DFT results

Within r2SCAN meta-GGA, MnGa2 in P-1 is found to have a volume of 15.1 Å³/atom.
a Sc4Pt7As6(111) slab in No. 229 was studied in r2SCAN meta-GGA, where its surface energy equals 0.47 J/m2.
Pb16PdZr3Ti12O48 in No. 99 was studied in HSEsol, where its calculated band gap with spin-orbit coupling equals 2.15 eV, its density equals 8.24 g/cm³ and its energy above competing phases equals 32 meV/atom.
Within HSE06 hybrid DFT, CsNdTe2 in No. 166 (remark: 4f levels left out) is found to have a calculated band gap of 1.81 eV.
Within HSE06 hybrid DFT, m-LaNbO4 is found to have a calculated band gap of 5.36 eV. As measured, it has a band gap of 4.35 eV (monoclinic fergusonite, powder, UV-vis diffuse reflectance).
a BaMgSn(001) slab in No. 129 was studied in GGA-PBEsol, where its surface energy equals 0.30 J/m2.
Within r2SCAN meta-GGA, Sc2Ti4GeO13 in No. 8 is found to have a formation energy of -3.21 eV/atom.
Within r2SCAN meta-GGA, Cr2NbO6 in No. 136 is found to have a bulk modulus of 238 GPa.